Relaxed structures from a DFT study of interstitial Mo in C (Fd-3m)

They can include metastable forms and reference structures, such as a clean host or a free molecule. Learned potentials proposed many of the starting structures, and made any amorphous part.

A periodic cell (C128Mo, charge +2), relaxed in r2SCAN with forces of up to 0.47 eV/Å left:
129
Lattice="7.1195 -7.1195 0 7.1195 0 7.1195 0 -7.1195 7.1195" pbc="T T T"
C 6.673 -5.792 1.344
C 4.889 -4.009 1.343
C 3.138 -2.214 1.322
C 1.349 -0.425 1.323
C 7.582 -8.427 2.207
C 5.778 -6.681 2.234
C 4 -4.902 2.233
C 2.253 -3.098 2.207
C 6.682 -7.555 3.109
C 4.893 -5.789 3.12
C 8.447 -5.791 3.117
C 3.127 -4 3.109
C 6.669 -4.012 3.121
C 1.373 -2.19 3.092
C 4.89 -2.234 3.118
C 3.089 -0.473 3.102
C 7.638 -10.161 3.966
C 9.325 -8.474 4.017
C 5.795 -8.436 3.992
C 4.003 -6.676 4.007
C 7.555 -6.68 4.01
C 2.244 -4.884 3.992
C 5.78 -4.9 4.008
C 4 -3.125 4.01
C 10.879 -6.921 4.184
C 6.714 -9.308 4.875
C 4.899 -7.561 4.89
C 8.412 -7.598 4.913
C 3.12 -5.782 4.891
C 6.67 -5.788 4.897
C 1.373 -3.968 4.876
C 4.894 -4.011 4.897
C 8.448 -4.009 4.9
C 3.084 -2.269 4.913
C 6.673 -2.235 4.9
C 10.018 -5.894 5.001
C 4.791 -0.664 5.001
C 7.602 -11.972 5.755
C 5.824 -10.197 5.754
C 9.335 -10.247 5.793
C 4.01 -8.451 5.777
C 7.55 -8.464 5.793
C 2.228 -6.67 5.778
C 5.781 -6.676 5.785
C 4.003 -4.898 5.785
C 7.555 -4.902 5.789
C 5.779 -3.125 5.789
C 11.045 -8.574 5.865
C 9.226 -6.756 5.864
C 12.724 -6.919 6.029
C 10.881 -5.075 6.029
C 6.659 -11.141 6.654
C 8.431 -9.369 6.687
C 4.899 -9.344 6.657
C 3.124 -7.558 6.667
C 6.665 -7.57 6.678
C 10.173 -7.629 6.739
C 1.338 -5.783 6.658
C 4.899 -5.782 6.67
C 8.413 -5.804 6.707
C 3.111 -4.016 6.678
C 6.682 -4 6.663
C 10.209 -3.994 6.701
C 4.879 -2.269 6.707
C 8.468 -2.214 6.654
C 6.685 -0.475 6.702
C 11.912 -5.892 6.89
C 5.795 -4.884 7.545
C 7.582 -3.098 7.535
C 7.562 -13.785 7.559
C 5.763 -12.037 7.592
C 9.34 -12.019 7.565
C 7.542 -10.255 7.571
C 4.016 -10.237 7.557
C 11.113 -10.248 7.572
C 5.778 -8.457 7.565
C 9.3 -8.498 7.606
C 12.893 -8.475 7.584
C 2.237 -8.444 7.552
C 4.01 -6.669 7.56
C 7.55 -6.684 7.572
C 9.325 -4.908 7.583
C 11.047 -6.755 7.683
C 6.714 -5.767 8.417
C 4.912 -3.965 8.415
C 8.493 -3.983 8.418
C 6.7 -2.189 8.417
C 8.447 -11.138 8.461
C 6.66 -9.353 8.461
C 10.222 -9.368 8.476
C 8.431 -7.577 8.477
C 11.998 -7.599 8.497
C 4.9 -7.549 8.453
C 3.132 -5.78 8.451
C 10.203 -5.804 8.497
C 9.35 -13.783 9.345
C 11.152 -11.971 9.305
C 12.941 -10.161 9.269
C 4.016 -8.449 9.346
C 5.824 -6.644 9.306
C 7.637 -4.857 9.269
C 7.557 -12.022 9.35
C 9.334 -10.253 9.362
C 5.776 -10.242 9.35
C 7.544 -8.463 9.363
C 11.114 -8.464 9.357
C 9.335 -6.684 9.357
C 5.117 -5.559 10.004
C 6.85 -3.831 10.058
C 10.255 -11.137 10.246
C 8.447 -9.352 10.248
C 12.032 -9.308 10.193
C 10.23 -7.57 10.244
C 6.66 -7.545 10.248
C 8.492 -5.768 10.195
C 13.173 -11.738 10.849
C 9.319 -12.035 11.143
C 7.558 -10.243 11.131
C 11.153 -10.197 11.081
C 5.764 -8.482 11.145
C 9.342 -8.457 11.128
C 7.601 -6.645 11.082
C 12.239 -10.896 11.787
C 6.905 -5.561 11.791
Mo 12.106 -12.817 11.924
C 10.252 -9.344 12.008
C 8.456 -7.55 12.01
C 9.35 -10.237 12.892
C 7.562 -8.45 12.893

A periodic cell (C128Mo), relaxed in r2SCAN with forces of up to 0.55 eV/Å left:
129
Lattice="7.1195 -7.1195 0 7.1195 0 7.1195 0 -7.1195 7.1195" pbc="T T T"
C 4.901 -3.992 1.348
C 3.104 -2.253 1.309
C 1.324 -0.45 1.328
C 6.706 -5.769 1.372
C 7.55 -8.462 2.221
C 5.793 -6.673 2.237
C 4.008 -4.894 2.228
C 2.213 -3.127 2.223
C 2.976 -0.55 3.012
C 6.676 -7.562 3.119
C 4.898 -5.784 3.118
C 8.443 -5.784 3.111
C 3.114 -4.014 3.111
C 6.678 -4.005 3.115
C 4.906 -2.278 3.066
C 1.32 -2.235 3.114
C 7.587 -10.211 4.007
C 9.298 -8.482 3.988
C 5.789 -8.444 4.007
C 4.007 -6.672 4.006
C 7.559 -6.671 4.006
C 2.232 -4.891 4.009
C 5.784 -4.895 4.005
C 4.002 -3.132 3.99
C 4.768 -0.69 4.618
C 6.699 -9.311 4.91
C 4.897 -7.56 4.896
C 8.446 -7.562 4.893
C 3.121 -5.783 4.897
C 6.67 -5.782 4.896
C 1.37 -3.979 4.909
C 4.895 -4.008 4.89
C 8.413 -3.972 4.886
C 3.092 -2.249 4.88
C 6.679 -2.232 4.881
C 9.961 -5.616 5.034
C 11.103 -8.482 5.719
C 7.655 -11.959 5.843
C 5.807 -10.162 5.836
C 9.356 -10.228 5.783
C 4.005 -8.449 5.785
C 7.575 -8.437 5.787
C 2.232 -6.671 5.789
C 5.784 -6.674 5.784
C 9.283 -6.664 5.808
C 4.009 -4.895 5.785
C 7.544 -4.887 5.79
C 5.782 -3.115 5.776
C 10.258 -7.544 6.648
C 6.703 -11.088 6.71
C 4.898 -9.328 6.691
C 8.474 -9.33 6.675
C 3.115 -7.567 6.667
C 6.678 -7.562 6.674
C 1.373 -5.772 6.703
C 4.894 -5.79 6.672
C 8.417 -5.788 6.704
C 3.124 -4.004 6.676
C 6.662 -4.005 6.676
C 10.169 -3.929 6.748
C 4.895 -2.221 6.652
C 8.437 -2.213 6.667
C 6.726 -0.485 6.707
C 12.188 -5.844 6.91
C 5.788 -8.466 7.549
C 4.002 -6.69 7.55
C 7.595 -13.796 7.592
C 5.818 -11.965 7.637
C 9.357 -12.015 7.572
C 3.999 -10.227 7.573
C 7.589 -10.214 7.581
C 11.131 -10.238 7.561
C 2.215 -8.459 7.554
C 12.903 -8.465 7.565
C 9.368 -8.442 7.555
C 7.556 -6.672 7.574
C 11.16 -6.69 7.604
C 5.781 -4.904 7.566
C 9.314 -4.891 7.597
C 7.552 -3.118 7.565
C 4.906 -7.613 8.403
C 3.092 -5.799 8.432
C 6.678 -5.799 8.45
C 8.473 -11.121 8.466
C 6.688 -9.341 8.457
C 10.25 -9.342 8.452
C 8.469 -7.561 8.45
C 12.019 -7.582 8.477
C 10.242 -5.783 8.461
C 4.894 -4.029 8.461
C 8.437 -4.014 8.468
C 6.662 -2.233 8.451
C 9.3 -13.812 9.318
C 11.103 -12.08 9.32
C 5.788 -10.25 9.331
C 9.365 -10.237 9.35
C 12.899 -10.237 9.341
C 3.98 -8.523 9.276
C 7.587 -8.453 9.343
C 11.133 -8.453 9.346
C 5.815 -6.731 9.273
C 9.35 -6.672 9.347
C 7.558 -4.902 9.348
C 7.577 -12.011 9.361
C 4.766 -6.065 9.996
C 10.251 -11.144 10.244
C 8.467 -9.345 10.235
C 12.015 -9.323 10.219
C 6.691 -7.575 10.224
C 10.241 -7.561 10.235
C 8.462 -5.782 10.238
C 6.711 -3.977 10.213
C 4.035 -7.06 10.742
C 9.275 -11.984 11.113
C 7.554 -10.223 11.124
C 11.142 -10.185 11.107
C 5.817 -8.528 11.069
C 9.347 -8.447 11.125
C 7.582 -6.661 11.14
C 13.097 -11.741 11.261
Mo 11.901 -12.968 11.971
C 12.13 -10.892 11.983
C 10.232 -9.328 12.013
C 8.462 -7.562 12.018
C 6.857 -5.708 12.108
C 9.307 -10.196 12.908
C 7.563 -8.459 12.899
C 10.782 -11.89 12.955
C 13.125 -13.676 13.192

A periodic cell (C128Mo, charge -2), relaxed in r2SCAN with forces of up to 0.42 eV/Å left:
129
Lattice="7.1195 -7.1195 0 7.1195 0 7.1195 0 -7.1195 7.1195" pbc="T T T"
C 4.906 -4.004 1.335
C 3.129 -2.249 1.315
C 6.718 -5.774 1.375
C 1.361 -0.449 1.354
C 7.571 -8.459 2.226
C 5.796 -6.676 2.232
C 4.01 -4.899 2.221
C 2.228 -3.127 2.219
C 6.68 -7.563 3.116
C 4.901 -5.788 3.114
C 8.449 -5.785 3.112
C 3.119 -4.018 3.111
C 6.676 -4.005 3.113
C 4.904 -2.262 3.085
C 1.335 -2.243 3.116
C 3.044 -0.523 3.058
C 7.591 -10.227 3.992
C 9.302 -8.494 3.992
C 5.786 -8.445 3.995
C 4.007 -6.675 4.003
C 7.559 -6.678 4.004
C 2.23 -4.899 4.01
C 5.785 -4.898 4.003
C 4 -3.134 3.998
C 4.762 -0.708 4.753
C 6.698 -9.329 4.888
C 4.897 -7.565 4.892
C 8.43 -7.586 4.895
C 3.122 -5.79 4.898
C 6.67 -5.787 4.894
C 1.349 -4.004 4.901
C 4.894 -4.012 4.891
C 8.42 -3.978 4.882
C 3.088 -2.266 4.9
C 6.679 -2.237 4.889
C 9.94 -5.663 5.023
C 5.805 -10.219 5.728
C 7.63 -11.992 5.825
C 9.337 -10.249 5.782
C 4.005 -8.459 5.78
C 7.559 -8.454 5.777
C 11.105 -8.521 5.785
C 2.241 -6.68 5.797
C 5.781 -6.678 5.784
C 9.259 -6.701 5.798
C 4.005 -4.898 5.785
C 7.547 -4.893 5.785
C 5.782 -3.12 5.78
C 10.679 -4.898 5.881
C 6.692 -11.11 6.674
C 4.895 -9.362 6.654
C 8.458 -9.338 6.672
C 3.127 -7.571 6.677
C 6.669 -7.569 6.675
C 10.25 -7.561 6.657
C 1.383 -5.778 6.713
C 4.895 -5.787 6.674
C 8.412 -5.801 6.697
C 3.117 -4.007 6.676
C 6.669 -4.006 6.668
C 10.159 -3.963 6.735
C 4.893 -2.238 6.673
C 8.453 -2.225 6.67
C 6.746 -0.544 6.744
C 12.241 -5.878 6.896
C 11.124 -10.223 7.548
C 7.619 -13.816 7.615
C 5.833 -11.985 7.625
C 9.361 -12.017 7.582
C 4 -10.25 7.557
C 7.566 -10.22 7.564
C 2.232 -8.464 7.564
C 5.774 -8.459 7.558
C 12.915 -8.482 7.574
C 9.349 -8.441 7.559
C 4.004 -6.676 7.568
C 7.548 -6.671 7.569
C 11.176 -6.69 7.589
C 5.781 -4.888 7.554
C 9.31 -4.89 7.596
C 7.565 -3.12 7.561
C 10.234 -9.333 8.446
C 6.689 -5.784 8.439
C 4.884 -3.97 8.415
C 6.68 -2.219 8.441
C 8.458 -11.117 8.457
C 6.673 -9.337 8.456
C 4.893 -7.561 8.456
C 8.452 -7.556 8.457
C 12.023 -7.582 8.468
C 3.114 -5.783 8.456
C 10.245 -5.784 8.453
C 8.452 -4.02 8.46
C 9.342 -13.801 9.348
C 11.094 -11.98 9.29
C 5.779 -10.247 9.332
C 9.335 -10.22 9.338
C 12.923 -10.19 9.297
C 3.99 -8.491 9.307
C 11.127 -8.438 9.332
C 5.795 -6.632 9.323
C 7.588 -4.889 9.331
C 7.579 -12.017 9.361
C 7.554 -8.435 9.352
C 9.345 -6.671 9.35
C 5.002 -5.572 10.024
C 10.216 -11.106 10.225
C 8.447 -9.333 10.235
C 12.003 -9.302 10.196
C 10.235 -7.561 10.232
C 6.774 -3.942 10.158
C 6.66 -7.544 10.26
C 8.453 -5.785 10.251
C 12.849 -11.707 10.804
C 11.04 -14.205 11.069
C 9.285 -11.994 11.105
C 7.548 -10.226 11.126
C 11.099 -10.168 11.084
C 5.79 -8.513 11.105
C 9.346 -8.453 11.129
C 7.582 -6.686 11.183
C 12.15 -10.901 11.763
Mo 11.964 -12.897 12.037
C 10.225 -9.336 12.009
C 8.476 -7.585 12.023
C 6.874 -5.884 12.242
C 9.316 -10.207 12.912
C 7.579 -8.485 12.915
C 13.205 -13.745 13.214

A periodic cell (C128Mo, charge -2, net moment 2 μB), relaxed in r2SCAN with forces of up to 1.01 eV/Å left:
129
Lattice="7.1195 -7.1195 0 7.1195 0 7.1195 0 -7.1195 7.1195" pbc="T T T"
C 4.907 -4.006 1.332
C 3.129 -2.25 1.312
C 6.721 -5.773 1.378
C 1.363 -0.449 1.355
C 7.57 -8.459 2.228
C 5.797 -6.675 2.234
C 4.011 -4.899 2.221
C 2.228 -3.128 2.221
C 3.049 -0.535 3.045
C 6.68 -7.562 3.117
C 4.901 -5.788 3.115
C 8.451 -5.782 3.116
C 3.119 -4.02 3.112
C 6.676 -4.006 3.113
C 4.904 -2.268 3.083
C 1.334 -2.243 3.116
C 3.934 -0.01 3.939
C 7.59 -10.226 3.995
C 9.306 -8.497 3.99
C 5.786 -8.443 3.995
C 4.006 -6.674 4.003
C 7.561 -6.677 4.005
C 2.228 -4.9 4.01
C 5.784 -4.898 4.003
C 3.999 -3.138 3.997
C 4.763 -0.723 4.761
C 6.696 -9.327 4.889
C 4.897 -7.563 4.891
C 8.436 -7.583 4.893
C 3.121 -5.789 4.897
C 6.67 -5.786 4.894
C 1.348 -4.006 4.903
C 4.895 -4.013 4.892
C 8.415 -3.978 4.882
C 3.088 -2.27 4.901
C 6.677 -2.24 4.889
C 9.942 -5.666 5.024
C 5.802 -10.218 5.729
C 7.629 -11.998 5.825
C 9.336 -10.249 5.782
C 4.004 -8.454 5.779
C 7.562 -8.452 5.777
C 11.106 -8.524 5.792
C 2.241 -6.679 5.796
C 5.781 -6.676 5.784
C 9.266 -6.695 5.801
C 4.005 -4.897 5.784
C 7.546 -4.893 5.786
C 5.781 -3.122 5.781
C 10.671 -4.866 5.863
C 4.896 -9.356 6.65
C 6.693 -11.111 6.673
C 8.458 -9.338 6.672
C 3.126 -7.567 6.677
C 6.669 -7.567 6.675
C 10.25 -7.558 6.66
C 1.385 -5.777 6.715
C 4.896 -5.784 6.672
C 8.414 -5.8 6.7
C 3.117 -4.005 6.675
C 6.668 -4.006 6.67
C 10.155 -3.944 6.731
C 4.891 -2.239 6.675
C 8.451 -2.226 6.672
C 6.75 -0.552 6.75
C 12.263 -5.899 6.896
C 11.123 -10.219 7.547
C 7.623 -13.816 7.619
C 5.833 -11.99 7.622
C 9.362 -12.015 7.581
C 4.004 -10.243 7.551
C 7.566 -10.22 7.563
C 2.234 -8.463 7.564
C 5.776 -8.456 7.559
C 12.915 -8.484 7.579
C 9.348 -8.44 7.56
C 4.006 -6.672 7.565
C 7.548 -6.669 7.569
C 11.178 -6.688 7.585
C 5.78 -4.886 7.554
C 9.312 -4.888 7.596
C 7.565 -3.122 7.564
C 10.233 -9.329 8.446
C 6.688 -5.783 8.44
C 4.88 -3.964 8.409
C 6.68 -2.221 8.445
C 8.458 -11.116 8.457
C 6.673 -9.336 8.454
C 4.892 -7.556 8.455
C 8.45 -7.555 8.457
C 12.02 -7.579 8.468
C 3.116 -5.779 8.453
C 10.248 -5.783 8.452
C 8.453 -4.018 8.465
C 9.347 -13.801 9.348
C 11.092 -11.968 9.278
C 5.78 -10.248 9.33
C 9.332 -10.217 9.338
C 12.92 -10.187 9.3
C 3.993 -8.497 9.301
C 11.128 -8.437 9.333
C 9.344 -6.671 9.349
C 5.792 -6.621 9.325
C 7.585 -4.889 9.337
C 7.581 -12.016 9.361
C 7.552 -8.435 9.352
C 4.994 -5.548 10.011
C 10.213 -11.103 10.22
C 8.445 -9.331 10.234
C 12 -9.3 10.199
C 10.235 -7.56 10.232
C 6.769 -3.94 10.169
C 6.658 -7.544 10.261
C 8.453 -5.787 10.254
C 12.842 -11.713 10.814
C 9.275 -11.992 11.11
C 7.547 -10.226 11.125
C 11.094 -10.164 11.084
C 5.788 -8.522 11.104
C 9.345 -8.453 11.13
C 7.584 -6.692 11.187
C 12.118 -10.909 11.78
Mo 11.971 -12.922 12.005
C 10.223 -9.329 12.008
C 8.478 -7.587 12.023
C 6.886 -5.903 12.254
C 9.309 -10.2 12.91
C 7.58 -8.488 12.915
C 13.216 -13.754 13.221

A periodic cell (C128Mo, charge -4), relaxed in r2SCAN with forces of up to 0.44 eV/Å left:
129
Lattice="7.1195 -7.1195 0 7.1195 0 7.1195 0 -7.1195 7.1195" pbc="T T T"
C 4.903 -4.005 1.338
C 3.129 -2.241 1.308
C 1.361 -0.433 1.346
C 6.707 -5.772 1.368
C 7.575 -8.447 2.222
C 5.788 -6.677 2.242
C 4.004 -4.895 2.229
C 2.234 -3.115 2.212
C 6.679 -7.559 3.118
C 4.898 -5.787 3.118
C 8.45 -5.781 3.113
C 3.124 -4.009 3.11
C 6.674 -4.006 3.115
C 4.907 -2.258 3.08
C 1.348 -2.224 3.11
C 3.037 -0.527 3.071
C 7.611 -10.19 3.97
C 9.308 -8.491 3.991
C 5.79 -8.446 4.003
C 10.974 -7.128 4.026
C 4.005 -6.675 4.007
C 7.559 -6.676 4.004
C 2.235 -4.893 3.997
C 5.782 -4.897 4.006
C 4.002 -3.132 3.998
C 4.754 -0.743 4.752
C 6.705 -9.321 4.89
C 4.898 -7.565 4.894
C 8.431 -7.582 4.894
C 3.118 -5.785 4.893
C 6.672 -5.783 4.894
C 1.361 -3.988 4.891
C 4.896 -4.01 4.891
C 8.421 -3.975 4.881
C 3.097 -2.271 4.905
C 6.673 -2.228 4.885
C 9.94 -5.657 5.032
C 7.583 -11.992 5.746
C 5.818 -10.224 5.739
C 9.345 -10.246 5.778
C 4.006 -8.458 5.784
C 7.564 -8.451 5.777
C 11.115 -8.541 5.804
C 2.223 -6.674 5.782
C 5.781 -6.675 5.783
C 9.258 -6.698 5.797
C 4.005 -4.898 5.784
C 7.547 -4.89 5.785
C 5.782 -3.12 5.782
C 10.663 -4.887 5.887
C 12.871 -6.813 6.252
C 6.681 -11.13 6.659
C 4.897 -9.361 6.656
C 8.46 -9.345 6.67
C 3.119 -7.563 6.672
C 6.67 -7.568 6.673
C 10.241 -7.561 6.671
C 1.336 -5.788 6.667
C 4.897 -5.785 6.673
C 8.413 -5.797 6.695
C 3.118 -4.01 6.678
C 6.672 -4.001 6.665
C 10.154 -3.962 6.744
C 4.896 -2.252 6.69
C 8.438 -2.199 6.66
C 6.717 -0.517 6.757
C 12.147 -5.925 6.978
C 7.602 -13.807 7.593
C 5.808 -12.002 7.618
C 9.35 -12.021 7.569
C 4.001 -10.247 7.558
C 7.568 -10.238 7.556
C 11.131 -10.235 7.564
C 2.227 -8.451 7.557
C 5.778 -8.459 7.56
C 9.348 -8.45 7.559
C 12.916 -8.49 7.598
C 4.006 -6.674 7.567
C 7.552 -6.67 7.562
C 5.786 -4.889 7.554
C 9.31 -4.884 7.6
C 7.563 -3.103 7.555
C 11.101 -6.683 7.652
C 6.676 -9.348 8.447
C 6.694 -5.783 8.429
C 4.899 -3.978 8.43
C 8.461 -4.003 8.44
C 8.462 -11.126 8.458
C 10.238 -9.343 8.455
C 4.892 -7.559 8.456
C 8.455 -7.562 8.451
C 12.003 -7.583 8.499
C 3.137 -5.786 8.471
C 10.219 -5.784 8.484
C 6.678 -2.215 8.45
C 11.168 -11.987 9.336
C 5.777 -10.249 9.331
C 9.353 -10.234 9.348
C 12.936 -10.188 9.3
C 3.991 -8.487 9.304
C 7.562 -8.448 9.341
C 9.346 -6.669 9.344
C 5.808 -6.637 9.328
C 7.608 -4.862 9.294
C 9.348 -13.799 9.352
C 7.575 -12.02 9.358
C 11.13 -8.456 9.357
C 5.112 -5.577 10.089
C 6.806 -3.874 10.103
C 10.254 -11.126 10.243
C 8.453 -9.339 10.234
C 12.016 -9.321 10.218
C 10.233 -7.566 10.239
C 6.671 -7.549 10.23
C 8.48 -5.782 10.204
C 13.13 -11.793 10.905
C 9.291 -11.996 11.109
C 7.548 -10.224 11.128
C 11.164 -10.222 11.105
C 5.795 -8.503 11.097
C 9.341 -8.451 11.13
C 7.577 -6.63 11.093
C 12.234 -10.978 11.808
C 6.831 -5.577 11.803
C 10.243 -9.35 12.019
C 8.44 -7.546 12.012
Mo 11.943 -12.986 12.092
C 9.311 -10.195 12.916
C 7.551 -8.447 12.906

A periodic cell (C128Mo, charge -3, net moment 1 μB), relaxed in r2SCAN with forces of up to 0.33 eV/Å left:
129
Lattice="7.1195 -7.1195 0 7.1195 0 7.1195 0 -7.1195 7.1195" pbc="T T T"
C 4.904 -4.005 1.332
C 3.129 -2.25 1.313
C 6.72 -5.774 1.374
C 1.368 -0.446 1.36
C 7.572 -8.459 2.225
C 5.797 -6.675 2.232
C 4.008 -4.899 2.221
C 2.224 -3.127 2.219
C 6.681 -7.562 3.115
C 4.9 -5.788 3.113
C 8.458 -5.782 3.119
C 3.116 -4.019 3.111
C 6.678 -4.006 3.114
C 4.903 -2.265 3.083
C 1.333 -2.244 3.117
C 3.048 -0.529 3.061
C 7.587 -10.227 3.989
C 9.301 -8.497 3.99
C 5.784 -8.444 3.994
C 11.028 -7.11 3.971
C 4.006 -6.675 4.003
C 7.562 -6.678 4.004
C 2.225 -4.901 4.009
C 5.785 -4.899 4.003
C 3.998 -3.136 3.996
C 4.767 -0.713 4.76
C 6.692 -9.332 4.888
C 4.897 -7.564 4.891
C 8.43 -7.589 4.893
C 3.119 -5.79 4.897
C 6.673 -5.786 4.894
C 1.344 -4.008 4.901
C 4.894 -4.012 4.891
C 8.426 -3.978 4.883
C 3.089 -2.268 4.901
C 6.68 -2.236 4.89
C 9.954 -5.665 5.043
C 5.797 -10.224 5.726
C 7.629 -12.003 5.823
C 9.334 -10.25 5.78
C 4.005 -8.459 5.779
C 7.558 -8.457 5.775
C 11.108 -8.521 5.789
C 2.24 -6.681 5.797
C 5.78 -6.677 5.783
C 9.264 -6.705 5.796
C 4.005 -4.898 5.784
C 7.55 -4.893 5.785
C 5.782 -3.12 5.78
C 10.682 -4.956 5.949
C 6.69 -11.114 6.668
C 4.893 -9.361 6.654
C 8.456 -9.339 6.671
C 3.128 -7.571 6.678
C 6.669 -7.568 6.674
C 10.249 -7.56 6.656
C 1.382 -5.778 6.714
C 4.896 -5.785 6.673
C 8.414 -5.8 6.698
C 3.117 -4.004 6.674
C 6.672 -4.004 6.668
C 10.164 -3.965 6.732
C 4.894 -2.233 6.672
C 8.453 -2.227 6.669
C 6.745 -0.538 6.751
C 12.24 -5.881 6.885
C 11.126 -10.215 7.541
C 7.621 -13.819 7.619
C 5.83 -11.988 7.62
C 9.362 -12.016 7.581
C 3.997 -10.248 7.554
C 7.564 -10.223 7.561
C 2.232 -8.464 7.565
C 5.775 -8.458 7.558
C 12.916 -8.478 7.574
C 9.348 -8.441 7.558
C 4.004 -6.673 7.568
C 7.547 -6.669 7.569
C 11.173 -6.685 7.582
C 5.78 -4.884 7.551
C 9.309 -4.884 7.598
C 7.564 -3.116 7.564
C 10.234 -9.33 8.443
C 6.686 -5.782 8.438
C 4.88 -3.959 8.403
C 6.676 -2.214 8.439
C 8.459 -11.116 8.457
C 6.673 -9.339 8.454
C 4.891 -7.559 8.457
C 8.451 -7.556 8.456
C 12.022 -7.577 8.467
C 3.117 -5.776 8.454
C 10.243 -5.783 8.452
C 8.446 -4.018 8.464
C 11.098 -11.964 9.274
C 5.779 -10.25 9.33
C 9.333 -10.216 9.338
C 12.923 -10.185 9.293
C 3.989 -8.492 9.307
C 11.127 -8.435 9.33
C 9.342 -6.668 9.35
C 5.788 -6.623 9.325
C 7.582 -4.885 9.334
C 9.351 -13.801 9.354
C 7.582 -12.017 9.363
C 7.551 -8.435 9.351
C 5 -5.542 10.005
C 10.218 -11.103 10.221
C 8.445 -9.332 10.234
C 11.999 -9.299 10.196
C 10.233 -7.56 10.23
C 6.77 -3.932 10.154
C 6.655 -7.542 10.26
C 8.447 -5.787 10.251
C 12.848 -11.696 10.8
C 9.297 -11.994 11.116
C 7.55 -10.226 11.127
C 11.097 -10.165 11.082
C 5.789 -8.517 11.104
C 9.348 -8.456 11.129
C 7.582 -6.692 11.184
C 12.139 -10.905 11.76
Mo 11.984 -12.893 11.998
C 10.225 -9.337 12.007
C 8.478 -7.589 12.021
C 6.889 -5.913 12.252
C 9.321 -10.205 12.913
C 7.579 -8.484 12.919
C 13.205 -13.741 13.226

A periodic cell (C128Mo, charge -1, net moment 1 μB), relaxed in r2SCAN with forces of up to 0.81 eV/Å left:
129
Lattice="7.1195 -7.1195 0 7.1195 0 7.1195 0 -7.1195 7.1195" pbc="T T T"
C 4.9 -3.998 1.341
C 3.108 -2.25 1.31
C 1.327 -0.449 1.329
C 6.707 -5.767 1.371
C 7.551 -8.459 2.221
C 5.791 -6.674 2.232
C 4.008 -4.896 2.223
C 2.216 -3.126 2.222
C 2.984 -0.531 3.029
C 6.671 -7.561 3.118
C 4.898 -5.786 3.115
C 8.431 -5.784 3.106
C 3.119 -4.013 3.11
C 6.673 -4.004 3.114
C 4.904 -2.269 3.072
C 1.328 -2.23 3.111
C 7.598 -10.206 4.003
C 9.3 -8.479 3.992
C 5.791 -8.446 4.005
C 4.01 -6.676 4.004
C 7.553 -6.674 4.005
C 2.238 -4.891 4.007
C 5.782 -4.896 4.003
C 4.002 -3.129 3.99
C 4.766 -0.664 4.645
C 6.709 -9.306 4.912
C 4.898 -7.564 4.894
C 8.434 -7.571 4.896
C 3.125 -5.786 4.894
C 6.666 -5.784 4.896
C 1.378 -3.978 4.906
C 4.894 -4.008 4.889
C 8.404 -3.973 4.886
C 3.094 -2.246 4.883
C 6.675 -2.228 4.885
C 9.922 -5.65 5.026
C 11.098 -8.481 5.726
C 7.661 -11.961 5.837
C 5.824 -10.164 5.825
C 9.358 -10.228 5.784
C 4.008 -8.456 5.784
C 7.574 -8.438 5.786
C 2.239 -6.673 5.788
C 5.782 -6.676 5.784
C 9.264 -6.69 5.806
C 4.009 -4.895 5.784
C 7.539 -4.889 5.79
C 10.622 -4.805 5.835
C 5.779 -3.114 5.777
C 10.252 -7.55 6.649
C 6.71 -11.091 6.707
C 4.9 -9.339 6.681
C 8.473 -9.332 6.678
C 3.12 -7.57 6.667
C 6.675 -7.565 6.676
C 1.378 -5.773 6.701
C 4.894 -5.79 6.672
C 8.409 -5.794 6.707
C 3.126 -4.003 6.677
C 6.659 -4.006 6.674
C 4.895 -2.221 6.653
C 8.43 -2.208 6.667
C 6.737 -0.489 6.705
C 10.129 -3.929 6.754
C 12.215 -5.867 6.906
C 7.598 -13.797 7.591
C 5.821 -11.974 7.633
C 9.358 -12.015 7.571
C 3.995 -10.237 7.562
C 7.588 -10.218 7.581
C 11.13 -10.237 7.562
C 2.215 -8.457 7.554
C 5.784 -8.468 7.551
C 12.904 -8.465 7.563
C 9.365 -8.446 7.559
C 4.003 -6.689 7.551
C 7.55 -6.675 7.576
C 11.164 -6.687 7.592
C 5.78 -4.903 7.566
C 9.298 -4.885 7.609
C 7.549 -3.117 7.564
C 4.905 -7.608 8.411
C 3.093 -5.796 8.433
C 6.663 -2.232 8.448
C 8.473 -11.121 8.467
C 6.687 -9.342 8.457
C 10.248 -9.345 8.454
C 8.467 -7.563 8.454
C 12.016 -7.582 8.47
C 6.676 -5.795 8.452
C 10.243 -5.78 8.454
C 4.894 -4.027 8.459
C 8.432 -4.014 8.472
C 9.299 -13.808 9.319
C 11.099 -12.075 9.318
C 5.784 -10.248 9.331
C 12.904 -10.236 9.335
C 3.98 -8.513 9.286
C 7.583 -8.454 9.347
C 11.137 -8.455 9.343
C 5.811 -6.72 9.287
C 9.355 -6.673 9.344
C 7.567 -4.9 9.342
C 7.572 -12.012 9.358
C 9.365 -10.241 9.354
C 4.766 -6.037 10.016
C 10.252 -11.151 10.249
C 8.467 -9.347 10.237
C 12.015 -9.327 10.217
C 6.691 -7.57 10.23
C 10.243 -7.566 10.233
C 8.469 -5.782 10.235
C 6.738 -3.974 10.192
C 4.036 -7.015 10.783
C 9.259 -11.995 11.104
C 7.547 -10.223 11.124
C 11.162 -10.205 11.113
C 5.809 -8.512 11.079
C 9.355 -8.456 11.127
C 7.593 -6.664 11.139
C 13.131 -11.73 11.224
C 12.22 -10.886 11.93
Mo 11.915 -12.898 12.027
C 10.242 -9.344 12.02
C 8.469 -7.565 12.017
C 6.87 -5.715 12.101
C 9.295 -10.189 12.917
C 7.568 -8.458 12.899
C 13.143 -13.688 13.181
